Computed values

Within GGA-PBE, MnFe2Co2 [Fmmm, no. 69] (+2.25% biaxial strain in the (001) plane) is found to have a magnetic moment per atom of 2.07 Bohr magnetons per atom.
Pb2MnHgO4 [P4/mmm, no. 123] (at 7.5 GPa) was studied in HSE, where its magnetic moment per atom equals 0.00 Bohr magnetons per atom.
MnCr2S4 [C2/m] (+2.4% uniaxial strain along [010]) was studied in GGA-PBEsol, where its magnetic moment per atom equals 0.15 Bohr magnetons per atom. In experiments on unstrained MnCr2S4 (Fd-3m), the saturation moment per atom is 0.1857 μB (powder, 4.2 K, magnetisation).
ZrMnCu2 [P4mm, no. 99] was studied in GGA-PBEsol, where its magnetic moment per atom equals 0.80 Bohr magnetons per atom.
Within PBE+U, Sr3Ni2Ge4O14 [C2, no. 5] is found to have a magnetic moment per atom of 0.09 Bohr magnetons per atom.
Within r2SCAN+rVV10, L12 Pt3Fe [Pm-3m] is found to have a magnetic moment per atom of 1.16 Bohr magnetons per atom. In experiments on Pt3Fe (disordered fcc, Fm-3m), the saturation moment per atom is 1 μB (disordered by cold working, low temperature).
Within PBE+U, CoMnBO4 [P2_1/c, no. 14] is found to have a magnetic moment per atom of 0.00 Bohr magnetons per atom.
WCrSiN [Pmm2, no. 25] was studied in GGA-PBE, where its magnetic moment per atom equals 0.08 Bohr magnetons per atom.
Fe2Tl2F7 [Imma] was studied in r²SCAN, where its magnetic moment per atom equals 0.05 Bohr magnetons per atom.
VMn3O6 [Cmmm] was studied in r²SCAN, where its magnetic moment per atom equals 1.31 Bohr magnetons per atom.
CoHg3O4 [Cm] was studied in GGA-PBEsol, where its magnetic moment per atom equals 0.00 Bohr magnetons per atom.
Within LDA, a sheet of CrSe2 (remark: not the ground state) is found to have a magnetic moment per atom of 0.69 Bohr magnetons per atom.
Sr2Y2Ni4O11 [Cmmm, no. 65] was studied in r²SCAN, where its magnetic moment per atom equals 0.21 Bohr magnetons per atom.
LaVO3 [Pnma, no. 62] (spins alternating (110) planes) was studied in GGA-PBE, where its magnetic moment per atom equals 0.00 Bohr magnetons per atom.
Within GGA-PBEsol, ScMnNi2P2 [Pmn21] (+3% biaxial strain in the (001) plane, other dimensions held) is found to have a magnetic moment per atom of 0.62 Bohr magnetons per atom.
Within GGA-PBE, MnFeAs [P4/nmm, no. 129] (-1.5% uniaxial strain along [110]) is found to have a magnetic moment per atom of 0.00 Bohr magnetons per atom.
HgMnSe2 [R3m] was studied in WC, where its magnetic moment per atom equals 1.25 Bohr magnetons per atom.
Within rVV10, a sheet of FeCl2 is found to have a magnetic moment per atom of 1.33 Bohr magnetons per atom.
Na2CoV2O7 [P-421m] was studied in r²SCAN, where its magnetic moment per atom equals 0.25 Bohr magnetons per atom.
Fe2O3 [R-3c, no. 167] (-2% uniaxial strain along [0001]) was studied in GGA-PBE, where its magnetic moment per atom equals 0.40 Bohr magnetons per atom. As measured, unstrained Fe2O3 (α (hematite), R-3c) has a saturation moment per atom of 0.002 μB (in a saturating field, along perpendicular to [111], weak ferromagnetic moment of canted antiferromagnet).
Within r²SCAN, a sheet of TiBr3 (-1.5% uniaxial strain along a shortest lattice vector) is found to have a magnetic moment per atom of 0.25 Bohr magnetons per atom.
Within GGA-PBEsol, L12-ordered Fe3Pd is found to have a magnetic moment per atom of 2.09 Bohr magnetons per atom.
Within LDA, Fe2PtPd [Cmmm, no. 65] (on the lattice of Fe2PtNi) is found to have a magnetic moment per atom of 1.53 Bohr magnetons per atom.
Within GGA-PBEsol, MnCoF4 [Cmmm, no. 65] (-0.8% uniaxial strain along [100]) is found to have a magnetic moment per atom of 0.33 Bohr magnetons per atom.
Within HSE, a 2D slab of VBr3 is found to have a magnetic moment per atom of 0.50 Bohr magnetons per atom.
Within GGA-PBE, KFeSe2 [C2/c] (-1.5% biaxial strain in the (001) plane) (remark: not the ground state) is found to have a magnetic moment per atom of 0.72 Bohr magnetons per atom.
VTiNbO6 [Cm, no. 8] (+3% biaxial strain in the (001) plane, other dimensions held) was studied in r²SCAN, where its magnetic moment per atom equals 0.22 Bohr magnetons per atom.
Within GGA-PBE, ReCoCuPb [F-43m, no. 216] (on the lattice of MnCoCuPb) is found to have a magnetic moment per atom of 0.70 Bohr magnetons per atom.
full-Heusler Co2MnGa was studied in GGA-PBEsol, where its magnetic moment per atom equals 1.02 Bohr magnetons per atom. Measurements on Co2MnGa (Fm-3m) find a saturation moment per atom of 1.012 μB (L21 full Heusler (Cu2MnAl type), magnetometry).
Within GGA-PBE, TiVO4 [I4_1md, no. 109] (+2.25% biaxial strain in the (001) plane) is found to have a magnetic moment per atom of 0.17 Bohr magnetons per atom.
A 2D slab of VS2 (+1% biaxial strain in its plane) was studied in r²SCAN, where its magnetic moment per atom equals 0.33 Bohr magnetons per atom.
EuPbSeTe [R3m] was studied in GGA-PBEsol, where its magnetic moment per atom equals 1.75 Bohr magnetons per atom.